We ran r2SCAN meta-GGA on C15 ZrMo2 (Fd-3m, no. 227) (-1.6% uniaxial deformation along [110]) and found that its crystallographic density D_x is 8.618 g/cm^3, its mean nearest-neighbour (NN) spacing is 2.816 Å, its d_min(Zr–first shell) is 3.117 Å, its longest Zr–neighbour distance in the first coordination sphere is 3.305 Å and its mean ε_trans is 0.573 %. In the lab, unstrained ZrMo2 (C15 Laves, Fd-3m) shows a density of 8605 kg/m³ (polycrystal, theoretical density from lattice constant, XRD).
We ran MACE-MPA-0 (machine-learned potential) on orthorhombic ordered Mg0.25Cd0.5Hg0.25Se (Pmm2, no. 25) (+3% uniaxial deformation along [010]) and found that its energy difference ΔE with respect to the unstrained lattice is 3.145 meV per atom and its uniaxial stress σ (positive in tension) is 1.129 GPa.
When tetragonal Ge2SiC (P-4m2, no. 115) (biaxial ε_∥ = -2%, (100) plane) is calculated with DFT (PBEsol), the DOS near E_F (about ±0.2 eV) is 0.083 states/eV per atom, the energy difference ΔE with respect to the unstrained lattice is 9.658 meV per atom and the half-trace of the in-plane stress tensor (compression negative) is -4.663 GPa.
When ZnS (P63mc) (+1.5% uniaxial strain along [0001]) is calculated with DFT (PBEsol), the cell volume per atom is 19.4 A^3/atom. When unstrained ZnS (16-layer polytype, P63mc) is measured, the volume is 19.78 Å³/atom (diffraction).
We ran DFT (PBE) on a nanosheet of ZrSnSe4 (+6% equibiaxial in-plane strain) and found that its softest optical mode frequency at q = 0 (negative if unstable) is -51.91 cm-1.
We ran HSE06@PBE on rhombohedral cadmium metagermanate (CdGeO3) (R-3c, no. 167) (biaxial ε_∥ = -2%, (0001) plane) and found that its computed smallest valence-to-conduction band gap at the same k-point is 2.990 eV.
We ran PET-OMAD-S (machine-learned potential) on tetragonal La3Ge2N3O4 (I-4m2, no. 119) (remark: without LO-TO splitting) and found that its maximum zone-center phonon frequency (no LO-TO splitting) is 818 cm-1.
When Ru4Pt2NiAl7 (P4mm) (at 8 GPa) is calculated with r2SCAN meta-GGA, the a-axis length is 2.984 Å, the lattice parameter c is 20.23 Å, the crystallographic density D_x is 9.605 g/cm^3, the mean nearest-neighbour (NN) spacing is 2.524 Å, the d_min(Ru–first shell) is 2.498 Å and the longest Ru–neighbour distance in the first coordination sphere is 2.984 Å.
We ran DFT (PBEsol) on a nanosheet of Fe2AsI and found that its total magnetic moment per atom is 1.33 μB per atom.
We ran DFT (PBE) on tetragonal ordered InP0.5As0.5 (P-4m2, no. 115) (remark: without LO-TO splitting) and found that its maximum zone-center phonon frequency (no LO-TO splitting) is 278 cm-1.
We ran DFT (PBE) on hexagonal GaPb3 (P6_3/mmc, no. 194) (biaxial ε_∥ = +3%, (0001) plane) and found that its lattice strain perpendicular to the (0001) planes is -2.654 %.
When Eu2ZnGe2O7 (P-421m) is calculated with PBE+U, the cell volume per atom is 15.4 A^3/atom.